r²SCAN run on ordered Ba0.5Sr0.5MgO4 [C2, monoclinic], superlattice with a 1 + 1 repeat finished: heat of formation = -1.8 eV atom⁻¹
MS-PBEl run on TaWAs2 [P21/c, monoclinic], superlattice with a 2 + 2 repeat finished: heat of formation = -0.2 eV atom⁻¹
r²SCAN run on IrCd2Sn2 [Aea2], 1 + 1 superlattice finished: heat of formation = 0.0 eV atom⁻¹
WC run on Ag2CuNi [Cmm2, orthorhombic], superlattice with a 2 + 2 repeat finished: heat of formation = 0.1 eV atom⁻¹
RPA@r2SCAN run on 2H-AgGaO2 [P63/mmc] finished: heat of formation = -1.4 eV atom⁻¹
r²SCAN run on LaSc2Si [Cmcm, orthorhombic] finished: heat of formation = -0.5 eV atom⁻¹
AM05 run on ordered TaMo1.5W1.5 [Pmmm, orthorhombic], superlattice with a 1 + 1 repeat (remark: doubtful: it includes the strain energy of another functional's geometry) finished: heat of formation = -0.1 eV atom⁻¹
PBEsol run on Mo4Fe [I4/m, tetragonal] finished: heat of formation = 0.1 eV atom⁻¹
r²SCAN run on W4RuRhAg2 [P4/mmm, tetragonal], superlattice with a 1 + 1 repeat finished: heat of formation = 0.4 eV atom⁻¹
TM run on Cr2B [I4/mcm] (remark: doubtful: it includes the strain energy of another functional's geometry) finished: heat of formation = -0.4 eV atom⁻¹
PBEsol run on ordered Pd3Al0.5In0.5 [Fm-3m, cubic], superlattice with a 1 + 1 repeat finished: heat of formation = -0.5 eV atom⁻¹
r²SCAN run on TiCuAu [P6/mmm, hexagonal], superlattice with a 1 + 1 repeat finished: heat of formation = -0.2 eV atom⁻¹
PET-OMat-S (machine-learned potential) run on Ir2Si [Pnma, orthorhombic] finished: heat of formation = -0.5 eV atom⁻¹
PBEsol run on Ta2Zn3Pt3 [Pmm2, orthorhombic], superlattice with a 1 + 1 repeat finished: heat of formation = -0.4 eV atom⁻¹
r²SCAN run on Cd3Hg3S4Se2 [P1, triclinic], superlattice with a 2 + 2 repeat finished: heat of formation = -0.5 eV atom⁻¹
MACE-MPA-0 (machine-learned potential) run on Fe3Co2Ir2Cu [P4mm], 1 + 1 superlattice finished: heat of formation = 0.0 eV atom⁻¹
BEEF-vdW run on NbCoSi [Pnma, orthorhombic] (remark: doubtful: it includes the strain energy of another functional's geometry) finished: heat of formation = -0.7 eV atom⁻¹
PBEsol run on Hf4Ga2BC [R3m, rhombohedral], superlattice with a 2 + 2 repeat finished: heat of formation = -0.6 eV atom⁻¹
PET-OMat-S (machine-learned potential) run on Mn2CoIrPt4 [P4/mmm, tetragonal], superlattice with a 2 + 2 repeat (remark: not the ground state) finished: heat of formation = -0.2 eV atom⁻¹
RPA@r2SCAN run on ZrS2 [Fm-3m, cubic] finished: heat of formation = -1.6 eV atom⁻¹; vs lab value: ZrS2 (hexagonal, P-3m1): formation enthalpy = -577.4 kJ/mol (298 K)
PBEsol run on L12 TiPd3 [Pm-3m, cubic] finished: heat of formation = -0.7 eV atom⁻¹; vs lab value: TiPd3 (P63/mmc): formation enthalpy = -260 kJ/mol
SevenNet-l3i5 (machine-learned potential) run on Hf3Pt2Ni [P21/m] finished: heat of formation = -0.9 eV atom⁻¹
WC run on ordered Ta0.5Nb0.5Co4Cu [P-4m2, tetragonal], superlattice with a 1 + 1 repeat finished: heat of formation = -0.1 eV atom⁻¹
r²SCAN run on ordered MoAs0.5P0.5 [Pmm2, orthorhombic], superlattice with a 3 + 3 repeat finished: heat of formation = -0.5 eV atom⁻¹